## Sb4Te3S3, sheet
HSE06@PBE results
ionization potential (IP): 5.20 eV

## SnO2 (space group I-42d), (110) surface, 10.3 Å film
r²SCAN results
ionization potential (IP): 8.18 eV
lab value: SnO2 (P42/mnm): ionisation energy 8.6 eV

## silver pertechnetate (AgTcO4) (space group I41/a, no. 88), (001) facet, thickness t = 5.5 Å
PBE results
ionization potential (IP): 6.78 eV

## (11-20) In2NP surface (space group P3m1, no. 156), thickness t = 7.6 Å
PBEsol results
ionization potential (IP): 5.27 eV

## HZO (HfZrO4) (space group Cmmm, no. 65), (010) facet, thickness t = 13.8 Å
PBE results
ionization potential (IP): 7.32 eV

## In2SbBi, (11-20) slab, film thickness ~7 Å, {110}-oriented with respect to the parent cubic axes, P in place of the outermost Bi
LDA results
ionization potential (IP): 5.03 eV

## Hg4ZnSe5 (space group R3m), (11-20) surface, 4.3 Å film
LAK results
ionization potential (IP): 5.58 eV

## (11-20) GaAlNAs surface (space group P3m1, no. 156), thickness t = 5.3 Å
PBE results
ionization potential (IP): 4.99 eV

## (11-20) In2AlP2As surface (space group P3m1, no. 156), thickness t = 4.2 Å
LDA results
ionization potential (IP): 5.70 eV

## (100) Cd2SeTe surface (space group Pmn21, no. 31), thickness t = 6.7 Å
r²SCAN results
ionization potential (IP): 5.86 eV

## (001) α-cristobalite silica surface, thickness t = 7.1 Å
HSE06@PBE results
ionization potential (IP): 9.50 eV
lab value: SiO2 (amorphous): ionisation energy 9.4 eV

## (11-20) YScAlN3 surface (space group P3m1, no. 156), thickness t = 9.5 Å
PBEsol results
ionization potential (IP): 3.21 eV

## tungsten disulfide (WS2) (space group P63/mmc, no. 194), 2D sheet, 4-layer stack
PBE+D3(BJ) results
ionization potential (IP): 5.08 eV
lab value: WS2 (R3m): ionisation energy 5.74 eV (film, 1 layer)

## (11-20) Ga2PAs surface (space group P3m1, no. 156), thickness t = 9.8 Å
PBE results
ionization potential (IP): 5.24 eV

## sapphire (aluminum oxide), (0001) facet, thickness t = 4.4 Å
PBEsol+D3(BJ) results
ionization potential (IP): 5.60 eV

## (110) B3 zinc oxide surface, thickness t = 9.8 Å
PBE results
ionization potential (IP): 5.99 eV
lab value: ZnO (P63mc): ionisation energy 7.3 eV (n-type, depends on adsorbed gases)

## Rb2ClBr (space group P4/mmm), (110) surface, 11.6 Å film
r²SCAN results
ionization potential (IP): 5.65 eV

## (10-10) wurtzite aluminum nitride surface, thickness t = 10.8 Å
HSE06@PBE results
ionization potential (IP): 6.57 eV
lab value: AlN (P63mc): ionisation energy 9.5 eV (air-exposed epitaxial film, unchanged after sputter and anneal, synchrotron ARUPS)

## Si3H, sheet, with Cl for the outermost H
HSE06@PBE results
ionization potential (IP): 5.86 eV

## BiSbTe3 (space group R-3m, no. 166), 2D sheet, 1 ML
optB88-vdW results
ionization potential (IP): 5.34 eV

## In2S3 (space group R-3c), (0001) surface, 6.0 Å film
PBEsol results
ionization potential (IP): 5.92 eV

## CrPSe4 (space group C2/m, no. 12), 2D sheet, 1 ML
HSE06 results
ionization potential (IP): 6.01 eV

## (0001) alpha-quartz germania surface (space group P3221, no. 154), thickness t = 9.5 Å
PBEsol results
ionization potential (IP): 8.25 eV

## (11-20) Ge2SiC surface (space group P3m1, no. 156), thickness t = 3.6 Å
PBE results
ionization potential (IP): 4.41 eV